DFT results

crystal  symmetry  method  remark  computed band gap [eV]  experiment
IrSeBr  F-43m  HSE06  -  1.9  -
Cs2TiCl6  Fm-3m, cubic  HSE06  -  3.6  Cs2TiCl6 (Fm-3m): optical gap = 2.54 eV (film, optical absorption onset)
TaHS  P-3m1  r2SCAN  -  0.0  -
AgScSe2  R-3m, rhombohedral  HSE06  -  1.9  -
ThZr(CN2)N2  P3m1, trigonal  r2SCAN  -  2.3  -
Rb2WN2F2  Fmm2, orthorhombic  HSE06  -  1.3  -
Li4Sr3Ge4  Immm  r2SCAN+rVV10  -  0.0  -
NbS2ICl  C2/m, monoclinic  HSE06  -  2.1  -
LiH  Fm-3m  HSE06  -  4.0  -
PbPtI6  C2/c, monoclinic  HSE06  -  1.6  -
AgIn2Te3I  Cm, monoclinic  HSE06  -  1.2  -
PdPtSBr2  Cm  HSE06  -  1.7  -
Sb4O5Br2  P21/c, monoclinic  r2SCAN+rVV10  -  2.6  band gap = 3.4 eV (powder, UV-vis absorption edge)
Li2HPO4  Pmn21  HSE06  -  7.2  -
Hg2SnSe4  Pmn21, orthorhombic  HSE06  -  1.2  -
Na2PdAs2  Cmcm  HSE06 with spin-orbit coupling  -  0.9  -
h-MgO  -  HSE06  -  5.0  MgO (Fm-3m): band gap = 7.8 eV (direct)
half-Heusler TiPtGe  -  GW (G0W0@r2SCAN)  -  1.2  -
GaTeCl  Pnnm  DD-r2SCANH with spin-orbit coupling  -  3.3  -
Sr2PdO3  Immm, orthorhombic  HSE06  -  2.0  -
ZrRhP  F-43m, cubic  GW (G0W0@r2SCAN)  -  1.9  -
K3VO4  Pmn21, orthorhombic  HSE06  -  5.4  -
KBO2  R-3c, rhombohedral  GW (G0W0@r2SCAN)  -  7.8  -
K3Nb(O2)4  I-42m  r2SCAN+rVV10  -  3.3  -
Sc2Se3  C2/m, monoclinic  HSE06  -  1.4  Sc2Se3 (Fddd): band gap = 2.13 eV
Ag2SeI6  C2/m, monoclinic  HSE06 with spin-orbit coupling  -  1.1  -
RbLiCdO2  C2/m, monoclinic  DD-r2SCANH with spin-orbit coupling  -  3.9  -
KBeVO4  I-4, tetragonal  HSE06  -  5.1  -
SrMg2N2  P-3m1, trigonal  HSE06  -  2.9  -
Cu2BeHfTe4  P-42m  r2SCAN  -  1.5  -
Tl2HfSnSe4  C2/c, monoclinic  r2SCAN+rVV10  -  0.8  -
Dy3CuSnSe7  P63, hexagonal  r2SCAN  4f levels left out  1.4  -